Calculated properties

- NbTa7C2N2 in Pm, -3.6% biaxial strain in the (010) plane: GGA-PBEsol volume 13 Å³/atom
- Zn3SeTe2 in P3m1: PBE+D3 (remark: without LO-TO splitting) top optical phonon 217 cm-1
- wurtzite MnN, +1% biaxial strain in the (0001) plane: GGA-PBEsol strain normal to the (0001) plane -1.095 %
- NbWSe4 in P-3m1, -1.6% biaxial strain in the (0001) plane: r²SCAN+D3(BJ) lattice constant a 3.321 Å, lattice constant c 26.02 Å, density 7.917 g/cm³, mean distance to the nearest neighbour 2.551 Å, shortest distance from Nb to its first shell of neighbours 2.568 Å, longest distance from Nb to its first shell of neighbours 2.569 Å
- Co7Ge2Si2 in P3m1, -1% biaxial strain in the (10-10) plane: DFT-LDA calculated band gap 0.0 eV
- Pb4SnSe5 in I4/mmm, +1% biaxial strain in the (001) plane: LAK energy relative to the unstrained cell 2.188 meV/atom, mean in-plane stress, positive in tension 1.109 GPa
- GaInS3 in C2/m, +2% biaxial strain in the (100) plane: PBE0@PBE calculated band gap 2.1 eV; vs observed: unstrained GaInS3 (P61): band gap 2.73 eV (imaging spectroscopic ellipsometry)
- IrRu in P-6m2, -0.5% biaxial strain in the (10-10) plane: WC density of states within about 0.2 eV of the Fermi level 0.844 states/eV per atom, mean Fermi velocity 5.704 10⁵ m/s